{"compound": "Ca2CdAs2 (010)", "space_group": "#36", "system": "film 16.2 angstroms in thickness", "experiment": "bulk Ca2CdAs2 (Cmc21): band gap = 1.0 eV (UV/vis absorption)", "method": "HSE06", "calculated electronic band gap [eV]": 1.19}
{"compound": "Nb2GaC MAX phase", "space_group": "P63/mmc", "system": "(11-20) surface, 4.7 Å film", "method": "r2SCAN", "calculated electronic band gap [eV]": 0.00}